Computed values

[DFT-PBE] Ga4PAsSb2 [Pm], -2.4% uniaxial strain along [100]: length of lattice vector a = 5.753 Å, b-axis length = 4.219 Å, unit-cell parameter c = 8.466 Å, theoretical density = 5.077 g/cm³, average nearest-neighbour interatomic distance = 2.482 Å, shortest P–X distance (X in the first shell) = 2.389 Å
[DFT-PBEsol] TiPdSi₂ [P2₁/m, No. 11], 6 GPa: length of lattice vector a = 4.825 Å, b-axis length = 3.500 Å, unit-cell parameter c = 6.708 Å, theoretical density = 6.178 g/cm³, average nearest-neighbour interatomic distance = 2.395 Å
[DFT-PBEsol] ordered Ba₀.₅Sr₀.₅TiO₃ [P4/mmm, No. 123]: length of lattice vector a = 5.576 Å, unit-cell parameter c = 3.937 Å, theoretical density = 5.653 g/cm³, average nearest-neighbour interatomic distance = 2.131 Å
[DFT-PBEsol] CuTe₂Cl, ultrathin sheet: length of lattice vector a = 5.067 Å, b-axis length = 7.960 Å, average nearest-neighbour interatomic distance = 2.404 Å, thickness between the outermost atoms = 2.797 Å, shortest Te–X distance (X in the first shell) = 2.511 Å, d_max from Te to its first coordination shell = 2.834 Å
[DFT-PBEsol] La₂AuCuSe₄ [Pma2, No. 28], (001) plane strained biaxially by -2.4%: length of lattice vector a = 7.511 Å, b-axis length = 7.407 Å, unit-cell parameter c = 6.589 Å, theoretical density = 7.739 g/cm³, average nearest-neighbour interatomic distance = 2.597 Å, shortest Se–X distance (X in the first shell) = 2.396 Å
[DFT-PBEsol] MgZnO2 [Pmm2]: length of lattice vector a = 3.005 Å, b-axis length = 4.240 Å, unit-cell parameter c = 8.992 Å, theoretical density = 5.290 g/cm³, average nearest-neighbour interatomic distance = 2.109 Å, shortest interatomic distance involving Zn = 2.120 Å
[DFT-PBE] ordered Y₃Ta₀.₅Nb₀.₅O₇ [C2/m, No. 12], (010) plane strained biaxially by -0.75%: length of lattice vector a = 10.46 Å, b-axis length = 7.495 Å, unit-cell parameter c = 7.452 Å, theoretical density = 5.863 g/cm³, average nearest-neighbour interatomic distance = 2.100 Å, shortest Y–X distance (X in the first shell) = 2.204 Å
[DFT-r2SCAN] Mg₃As₂ [Pn3̄m, No. 224]: length of lattice vector a = 6.163 Å, theoretical density = 3.161 g/cm³, average nearest-neighbour interatomic distance = 2.669 Å, shortest As–X distance (X in the first shell) = 2.669 Å, d_max from As to its first coordination shell = 2.669 Å; vs experimental value: a = 6.1 Å (diffraction); Mg3As2 (phase not stated): density 3.15 g/cm³ (298 K)
[DFT-PBE] Pd3Rh3SbBi5 [Cm]: length of lattice vector a = 13.56 Å, b-axis length = 4.247 Å, unit-cell parameter c = 9.246 Å, theoretical density = 11.23 g/cm³, average nearest-neighbour interatomic distance = 2.773 Å, conventional-cell β = 94.96 °
[rev-vdW-DF2] WMoSTe3 [P3m1], -1% biaxial strain in the (0001) plane: length of lattice vector a = 3.406 Å, unit-cell parameter c = 13.68 Å, theoretical density = 8.390 g/cm³, average nearest-neighbour interatomic distance = 2.630 Å, shortest Mo–X distance (X in the first shell) = 2.449 Å, d_max from Mo to its first coordination shell = 2.729 Å
[DFT (LDA)] ScGa₂AlO₆ [Cm, No. 8]: length of lattice vector a = 12.21 Å, b-axis length = 3.035 Å, unit-cell parameter c = 5.800 Å, theoretical density = 4.886 g/cm³, average nearest-neighbour interatomic distance = 1.852 Å, conventional-cell β = 103.6 °
[PBE+D3(BJ)] MoReS₂Se₂ [Pm, No. 6], (001) plane strained biaxially by +1.2%: length of lattice vector a = 5.686 Å, b-axis length = 3.184 Å, unit-cell parameter c = 12.47 Å, theoretical density = 7.419 g/cm³, average nearest-neighbour interatomic distance = 2.438 Å, shortest Se–X distance (X in the first shell) = 2.494 Å
[DFT-PBEsol] HfVO₄ [P4/mmm, No. 123], 9 GPa: length of lattice vector a = 3.417 Å, unit-cell parameter c = 4.805 Å, theoretical density = 8.686 g/cm³, average nearest-neighbour interatomic distance = 2.067 Å, shortest O–X distance (X in the first shell) = 2.056 Å, d_max from O to its first coordination shell = 2.516 Å
[DFT-PBEsol] ordered Mg₀.₂₅Zn₀.₇₅O [Pm, No. 6]: length of lattice vector a = 5.193 Å, b-axis length = 3.256 Å, unit-cell parameter c = 5.609 Å, theoretical density = 4.979 g/cm³, average nearest-neighbour interatomic distance = 1.971 Å, conventional-cell β = 90.01 °
[DFT-PBE] CdMnS₂ [R3m, No. 160] (remark: not the ground state): length of lattice vector a = 4.092 Å, unit-cell parameter c = 19.91 Å, theoretical density = 3.995 g/cm³, average nearest-neighbour interatomic distance = 2.455 Å
[DFT-PBEsol] Ti₃MoSi₄ [Pmmm, No. 47], (010) plane strained biaxially by -1.5%: length of lattice vector a = 3.440 Å, b-axis length = 4.390 Å, unit-cell parameter c = 7.399 Å, theoretical density = 5.229 g/cm³, average nearest-neighbour interatomic distance = 2.522 Å, shortest Si–X distance (X in the first shell) = 2.514 Å